At the r²SCAN+SOC level, HfZr2In9 intermetallic (Fmmm, No. 69) shows a volume per atom of 22.2 Å³/atom.
At the HSE12 level, ErCoAg intermetallic (Imma, No. 74) (remark: doubtful) shows a volume per atom of 19.9 Å³/atom.
According to r²SCAN+rVV10, Pb2Sn2S3Se (R-3m, No. 166) has a volume per atom of 25.8 Å³/atom.
According to r²SCAN, Al5P3AsSb (R3m, No. 160) has a volume per atom of 22.6 Å³/atom.
According to GGA-PBEsol, MoWO5 (molybdenum tungsten oxide) (I4mm, No. 107) has a volume per atom of 17.5 Å³/atom.
According to MACE-MPA-0 (machine-learned potential), dihafnium sulfide (Hf2S) (P63/mmc, No. 194) (-0.75% biaxial strain in the (0001) plane) has a volume per atom of 19.4 Å³/atom.
According to r²SCAN, Sn4PbGeS2Te4 (Cm) has a volume per atom of 30.3 Å³/atom.
According to r²SCAN, LiC2O2 (C2/m) (+1% biaxial strain in the (010) plane) has a volume per atom of 11.1 Å³/atom.
At the GGA-PBEsol level, Zn3STe2 (C222, No. 21) shows a volume per atom of 22.4 Å³/atom.
At the HSE level, LaPd4Zn intermetallic (Cmmm, No. 65) (-4.5% biaxial strain in the (100) plane) shows a volume per atom of 17.5 Å³/atom.
When unstrained CuAlS2 (I-42d) is measured, the volume is 18.57 Å³/atom (diffraction). According to r²SCAN+D3(BJ)-ATM, copper aluminum sulfide (CuAlS2) (P63/mmc, No. 194) (+2.4% uniaxial strain along [11-20]) has a volume per atom of 18.5 Å³/atom.
According to r²SCAN, Au8SF6 (R-3, No. 148) has a volume per atom of 16.2 Å³/atom.